Computed values

Calculations on monoclinic (NO₂)₂(S₃O₁₀) [Cc] with HSE06 yield a calculated Eg^dir of 4.03 eV.
Calculations on orthorhombic MnTeO₃ [Pnma] with r2SCAN+U yield a calculated Eg^dir of 3.29 eV.
Calculations on Mg2NbN3 [C2/c] with MS2 yield a calculated Eg^dir of 1.73 eV.
Calculations on monoclinic Ba₅As₂O₂ [C2/m] with HSE06 yield a calculated Eg^dir of 1.76 eV and a calculated E_gap with SO coupling of 1.70 eV.
As measured, KYGeS4 (P21) has a band gap of 3.15 eV. Calculations on monoclinic KYGeS₄ [P2₁] with HSE06 yield a calculated Eg^dir of 3.56 eV.
Calculations on orthorhombic K₂Se₅ [P2₁2₁2₁] with HSE06 yield a calculated Eg^dir of 1.64 eV and a calculated E_gap with SO coupling of 1.55 eV.
Calculations on trigonal Bi₂Mg₄O₉ [P3̄c1] with HSE06 yield a calculated Eg^dir of 2.85 eV.
With HSE06, we obtain for triclinic Rb₂BaCl₆ [P1̄] a calculated Eg^dir of 3.90 eV.